Compound; Space group; Method; Result; lab value
claudetite I (As₂O₃); -; PBE+D3; mean atomic volume 15.8 Å³/atom; volume 15.41 Å³/atom (diffraction)
Gd₅Si₃; P6₃/mcm; HSE06+D3; "unit cell dimension a 8.481 angstrom; lattice constant c 6.200 angstrom"; a = 8.51, c = 6.39 Å (Mn5Si3 type)